First-principles data

tetragonal Co$_2$KSe$_2$ (space group I4/mmm, #139) by DFT-LDA → total magnetic moment per atom 0.3 μ_B/atom
orthorhombic Hg$_2$Cd$_3$S$_4$Se (space group Imm2, #44) by r2SCAN meta-GGA → density of states N(E) averaged over approximately E$_F$ ± 0.2 eV 0.284 states/eV per atom
RaCrF6 (space group R-3m) by LDA+SOC → total magnetic moment per atom 0.2 μ_B/atom
cubic ZnO (space group F$\bar{4}$3m, #216), +1.12% [110]/[001] shear strain by PBEsol+D3 → computed minimum direct band gap 0.804 eV; vs expt.: unstrained ZnO (zinc blende, F-43m): band gap 3.27 eV
tetragonal Ir$_2$NpSi$_2$ (space group P4/nmm, #129) by r2SCAN meta-GGA (remark: not the ground state) → volume 17 Å³ per atom
tetragonal VNbN (space group P4/nmm, #129) by MACE-MPA-0 (machine-learned potential) → formation energy per atom -0.8 eV atom⁻¹
monoclinic AlIn$_7$As$_2$Sb$_6$ (space group Pm, #6) by PET-MAD-S 1.6 (machine-learned potential) → lowest zone-center optical phonon frequency (negative if imaginary) 36.81 1/cm
Mg4HfSiO8 (space group P3m1) by r2SCAN meta-GGA → median energy of optical transitions 11.18 eV
lithium niobite (NbLiO$_2$), -1.2% [11$\bar{2}$0] uniaxial strain by DFT (PBEsol) → hole effective mass m$_h$* harmonically averaged over directions 0.653 m_0, strain energy 1.904 meV atom⁻¹, axial stress under uniaxial loading (tensile positive) -5.075 GPa
trigonal Pb$_2$H$_3$Br (space group P$\bar{3}$m1, #164) by v2-sregTM → density of states N(E) averaged over approximately E$_F$ ± 0.2 eV 0.016 states/eV per atom
orthorhombic Ni$_2$Mg (space group Pnma, #62) by PBEsol+DMFT → computed band gap E$_g$ 0.0 eV
Ba2UMnS6 (space group Fm-3m) by DFT (PBEsol) → formation energy per atom -1.5 eV atom⁻¹
Fe4CoPd3B4 (space group Amm2) by r2SCAN meta-GGA → total magnetic moment per atom 1.0 μ_B/atom
cubic IrRuGa$_2$ (space group Fm$\bar{3}$m, #225) by TASK (remark: doubtful) → average v$_F$ 9.862 10⁵ m/s
monoclinic SnY$_4$SbS$_2$ (space group P2/m, #10) by HSE03 → density of states N(E) averaged over approximately E$_F$ ± 0.2 eV 0.304 states/eV per atom
Na2HgSnS2Te2 (space group Fmm2), +0.5% uniaxial strain along [001] by r2SCAN meta-GGA → strain energy 0.052 meV atom⁻¹, axial stress under uniaxial loading (tensile positive) 0.102 GPa
monoclinic C$_4$H$_2$N$_2$Se$_4$ (space group P2$_1$/c, #14), P = 4.5 GPa by rVV10 → computed band gap E$_g$ 0.0 eV
trigonal MnLiCs$_2$H$_6$ (space group P$\bar{3}$m1, #164) by MS-B86bl → volume 18 Å³ per atom
Au2CdSiS4 (space group Pmn21) by HSE06 hybrid DFT → computed band gap E$_g$ 2.4 eV
orthorhombic Pt$_5$Cr (space group Cmmm, #65) by DFT-LDA → density of states N(E) averaged over approximately E$_F$ ± 0.2 eV 1.364 states/eV per atom, spin polarization ratio near the Fermi energy 41.28 %, maximum local spin moment 2.491 μB
tetragonal AuVTi$_2$ (space group P4$_2$/mmc, #131) by PBEsol+DMFT → computed band gap E$_g$ 0.0 eV
tetragonal HfRb$_2$ClBr$_5$ (space group I4mm, #107) by HSE06 hybrid DFT (remark: doubtful) → CBM effective mass 1.47 m_0
monoclinic Pd$_2$Ge$_2$TeSe (space group P2$_1$, #4) by HSE12 → computed band gap E$_g$ 0.0 eV
hexagonal GaFe$_6$Si (space group P$\bar{6}$m2, #187) by r2SCAN meta-GGA → formation energy per atom -0.1 eV atom⁻¹
tetragonal Pt$_3$RhSr$_2$Si$_4$ (space group P$\bar{4}$m2, #115) by r2SCAN+rVV10 → density of states N(E) averaged over approximately E$_F$ ± 0.2 eV 0.443 states/eV per atom
SrNi2P2 (space group I4/mmm) by r2SCAN meta-GGA → lattice parameter along the a axis 3.886 Å, c-axis length 11.13 Å, mass density 5.275 g/cm3, mean NN distance 2.429 Å, shortest bond length from P to its first coordination sphere 2.230 Å, distance from phosphorus to the furthest atom in its first coordination sphere 2.230 Å
trigonal LiGeBiSe$_3$ (space group P3m1, #156) by r2SCAN meta-GGA → volume 24 Å³ per atom
cubic C$_4$H$_{12}$Br$_4$FeP (space group F$\bar{4}$3m, #216), -1% biaxial strain parallel to (001) by r2SCAN+D3(BJ) (remark: without LO-TO splitting) → ω$_{max}$(Γ) 3138 1/cm
orthorhombic Ni$_2$Ag$_7$ (space group Fmmm, #69) by DFT (PBEsol) → volume 15 Å³ per atom
La2PdPtGa4Al8 (space group I4/mmm) by r2SCAN meta-GGA → elastic stiffness coefficient c$_{33}$ 165.5 GPa, elastic stiffness coefficient c$_{44}$ 60.52 GPa, Poisson's ratio (Voigt–Reuss–Hill average) 0.264, longitudinal sound velocity v$_l$ (polycrystalline) 5.395 km/s, transverse sound velocity v$_t$ of the polycrystalline aggregate 3.054 km/s, Debye temperature from elastic wave velocities 379.8 K
tetragonal InAg$_3$ (space group I4/mmm, #139), -1.6% [001] uniaxial strain by r2SCAN meta-GGA → volume 18 Å³ per atom; vs expt.: unstrained InAg3 (Pm-3m): volume 17.79 Å³/atom (diffraction)
BaSi2 (space group P4332), +1.2% biaxial strain in the (001) plane by PET-OMat-S (machine-learned potential) → strain energy 1.682 meV atom⁻¹, mean biaxial stress (tension positive) 0.858 GPa